CdBe3S2Se2 (space group No. 160); SevenNet-l3i5 (machine-learned potential); cell volume per atom 18.2 A^3/atom
Al3NiCo2 (space group No. 12); DFT (PBEsol); Debye temperature from elastic constants 575.1 K
PdTi2 (space group No. 129); MS-B86bl; DOS within ~0.2 eV of EF 1.291 states/eV per atom
CsRbIn2O2 (space group Cm); HSE06 hybrid DFT; me* 0.46 m_e
ZnCdMg2Se4 (space group No. 115), (110) biaxial strain, ε∥ = +2%, ε⊥ = 0; r2SCANh; calculated band gap 2.58 eV
AgCu (space group No. 187), in the PdAg lattice; r2SCAN meta-GGA; ρ(300 K) 7.1 μΩ cm
C49 HfSi2 (space group No. 63); SG4 (remark: without LO-TO splitting); highest optical phonon frequency at Γ 449 cm-1
RuLaBa2O6 (space group No. 148), -1% [0001] uniaxial strain; TASK (remark: not the ground state); maximum local spin moment 2.171 μB [observed: unstrained RuLaBa2O6 (P-1): ordered moment 1.96 μB (powder, for Ru, neutron diffraction)]
Al2SrSe4 (space group No. 97); DFT (PBEsol); E_f -1.23 eV/atom
Al3InZn2O8 (space group No. 166); DFT (PBEsol); static refractive index n(0) averaged over directions 1.953; extraordinary minus ordinary refractive index 0.085
SnInSb (space group No. 216), in the AgSnSb lattice; HISS+SOC (remark: without LO-TO splitting); highest optical phonon frequency at Γ 142 cm-1
Ga4Pt2ZrHf (space group No. 38), at 4 GPa; DFT (PBEsol); minimum optical phonon frequency ω_min at the Γ point (imaginary modes negative) 80.52 cm-1
AlGa2B2P5 (space group No. 160); HISS; calculated band gap 1.70 eV
Al2Ni3Ca (space group No. 191), at 4 GPa; HSE06 hybrid DFT; minimum optical phonon frequency ω_min at the Γ point (imaginary modes negative) -25.68 cm-1
Hg2Cd2SSeTe2 (space group No. 35); DFT (PBEsol); bulk modulus 48 GPa
Mo5Lu (space group No. 123); optB88-vdW; cell volume per atom 17.1 A^3/atom
CF5NS2 (space group No. 2), at 4 GPa; rVV10; cell volume per atom 12.4 A^3/atom [observed: CF5NS2 (P-1) at ambient pressure: volume 15.72 Å³/atom (diffraction)]
PdMo3 (space group No. 223); PBEsol+SOC; calculated band gap 0.00 eV
PdNiZr4 (space group No. 123); r2SCAN meta-GGA; minimum optical phonon frequency ω_min at the Γ point (imaginary modes negative) 66.02 cm-1
Ga7P6As (space group No. 160); DFT (PBEsol) (remark: doubtful); direction-averaged optical dielectric constant 11.01; average lattice thermal conductivity at room temperature 43.53 W/mK; κL perpendicular to c at room temperature 48.62 W/mK; κph ∥ c at room temperature 33.35 W/mK; average κL at room temperature (isotopically pure) 45.81 W/mK; static refractive index n(0) averaged over directions 3.318
LiIn3P2Se2 (space group P-4m2); HSEsol; calculated minimum direct band gap 1.624 eV
ordered InP0.5As0.5 (space group No. 156); r2SCAN meta-GGA (remark: without LO-TO splitting); highest optical phonon frequency at Γ 327 cm-1
PtZr (space group No. 51); DFT (PBEsol); E_f -0.99 eV/atom [observed: PtZr (Cmcm): formation enthalpy -190 kJ/mol, or -0.99 eV/atom]
Zn2Ag4Si2Se3S5 (space group No. 1), +1.5% [100] uniaxial strain; DFT-LDA; calculated minimum direct band gap 1.245 eV